DFT results

* rhombohedral RbNbO3 (R3m, No. 160): HSE06 hybrid DFT mean atomic volume 13.7 Å3/atom [expt.: RbNbO3 (P-1): volume = 17.24 Å³/atom (diffraction)]
* Zr2ZnSi2 (C2/c): PET-OMat-S (machine-learned potential) mean atomic volume 17.0 Å3/atom
* L11 PtAg (R-3m, No. 166): EAM (force field) mean atomic volume 15.3 Å3/atom
* cubic Ba2AlTaO6 (Fm-3m, No. 225): DFT-LDA mean atomic volume 12.3 Å3/atom
* cubic Cs2SiCl6 (Fm-3m, No. 225): r2SCAN meta-GGA mean atomic volume 30.0 Å3/atom
* cubic ordered Zn0.75Cd0.25Sn2 (Pm-3m, No. 221): DFT-LDA mean atomic volume 24.6 Å3/atom
* KBaTa2O6 (Fm-3m): GAM mean atomic volume 13.6 Å3/atom
* hexagonal Cu2SnSb (P-6m2, No. 187): r2SCAN meta-GGA mean atomic volume 19.0 Å3/atom
* tetragonal Ir2PtNi (I-4m2, No. 119): HSE06 hybrid DFT mean atomic volume 13.4 Å3/atom
* HfZrAg2 (P4mm): DFT-LDA mean atomic volume 18.4 Å3/atom
* TiTaMo2 (Pmmm): HSE06 hybrid DFT mean atomic volume 16.1 Å3/atom
* rhombohedral ordered Sc0.5Ga0.5N (R-3m, No. 166): SCAN+rVV10 mean atomic volume 10.3 Å3/atom
* AgCu2SbSe4 (I-42m): PET-MAD-S 1.6 (machine-learned potential) mean atomic volume 24.2 Å3/atom
* tetragonal MoCu6Al (P4/mmm, No. 123): r2SCAN meta-GGA mean atomic volume 12.5 Å3/atom
* lime (CaO), biaxial ε_∥ = -1%, (110) plane: PET-OMat-S+D3(BJ) (machine-learned potential) mean atomic volume 13.6 Å3/atom [expt.: unstrained CaO (Fm-3m): volume = 13.91 Å³/atom (diffraction)]
* Pt2Ge2TeS (P21): AM05 mean atomic volume 18.9 Å3/atom
* cubic Zn (Fm-3m, No. 225): MACE-MPA-0 (machine-learned potential) mean atomic volume 15.0 Å3/atom [expt.: Zn (P63/mmc): volume = 15.21 Å³/atom (diffraction)]
* tetragonal Mg2YZn4 (I4/mmm, No. 139): DFT (PBEsol) mean atomic volume 17.8 Å3/atom
* orthorhombic ordered In0.5Al0.5P0.5As0.5 (Pmm2, No. 25), uniaxially strained by -0.75% along [001]: PET-MAD-S 1.6 (machine-learned potential) mean atomic volume 24.2 Å3/atom
* C15 NaPt2: optB88-vdW mean atomic volume 18.3 Å3/atom [expt.: volume = 17.45 Å³/atom (diffraction)]
* triclinic Cd4Hg2S4TeSe (P1, No. 1), biaxial ε_∥ = +3%, (001) plane: DFT (PBEsol) mean atomic volume 27.7 Å3/atom
* CuBiO2 (C2/m): r²SCAN+rVV10 mean atomic volume 16.8 Å3/atom
* tetragonal CsRbCaCl4 (I4mm, No. 107): AM05 mean atomic volume 35.0 Å3/atom
* trigonal Ti3CuAl2 (P3m1, No. 156): OFR2 mean atomic volume 15.7 Å3/atom